formula  symmetry  system  functional  remark  result  experiment
Ba₂CoN₂  C2/m, monoclinic  -  HISS  -  largest single-site spin moment (m_max) 1.648 Bohr magnetons  -
V₂CrS₆  C2/m, monoclinic  2D slab, 2 layers  HSE06+D3(BJ)  doubtful: the cells may differ in a second way, such as a distortion that only some of them made, so their differences needn't come from the stated change  largest single-site spin moment (m_max) 2.745 Bohr magnetons  -
CrAlF₆(11-20) surface  R-3, rhombohedral  12.4 Å film  LDA  -  largest single-site spin moment (m_max) 2.935 Bohr magnetons  -
CaCoF4  I41/a  (001) surface, 5.5 Å film  r²SCAN+rVV10  -  largest single-site spin moment (m_max) 2.597 Bohr magnetons  -
BaMg2As2O8  R-3  W substituting for As, 1 in 8  r²SCAN+D3(BJ)-ATM  doubtful: differences from other cells or methods may come from unequal k-meshes, smearings or other settings  largest single-site spin moment (m_max) 0.411 Bohr magnetons  -
CaCo₃V₄O₁₂  Im-3, cubic  -  r²SCAN  -  largest single-site spin moment (m_max) 2.384 Bohr magnetons  -
MgVO3  Cmcm  -  rMS-RPBEl  -  largest single-site spin moment (m_max) 1.031 Bohr magnetons  -
UOS  P4/nmm, tetragonal  -  PBEsol+U+SOC  -  largest single-site spin moment (m_max) 1.600 Bohr magnetons; maximum magnitude of the site-projected orbital moment 3.428 Bohr magnetons  ordered moment = 2 μB (PbFCl type, for U)
ScAg₂CoF₇  Imma, orthorhombic  -  r²SCAN+rVV10  not the ground state  largest single-site spin moment (m_max) 2.656 Bohr magnetons  -
Hg₂Zn₄S₃Se₃  P1, triclinic  V_{Zn}× defect (site 1 of 4), 24-atom cell  LDA  -  largest single-site spin moment (m_max) 0.000 Bohr magnetons  -
Ca₄IrO₆  R-3c, rhombohedral  -  r²SCAN+D3(BJ)-ATM  -  largest single-site spin moment (m_max) 0.510 Bohr magnetons  ordered moment = 0.42 μB (for Ir, taking the moments' arrangement from a calculation, at 4 K, by neutron diffraction, on a powder)
InSnCrF6  P3  sheet, 1 layer  rev-vdW-DF2  -  largest single-site spin moment (m_max) 2.804 Bohr magnetons  -
Rb₂NaMnF₆(100) surface  I4/mmm, tetragonal  11.7 Å film  HSE06  -  largest single-site spin moment (m_max) 3.467 Bohr magnetons  -
CsRbHgTe  F-43m  As substituting for Te, 1 in 8  LDA  doubtful: differences from other cells or methods may come from unequal k-meshes, smearings or other settings  largest single-site spin moment (m_max) 0.872 Bohr magnetons  -
SrCuF4  I4/mcm  -  AM05  -  largest single-site spin moment (m_max) 0.000 Bohr magnetons  -
CsInVCl₆  P312, trigonal  -  WC  not the ground state  largest single-site spin moment (m_max) 2.533 Bohr magnetons  -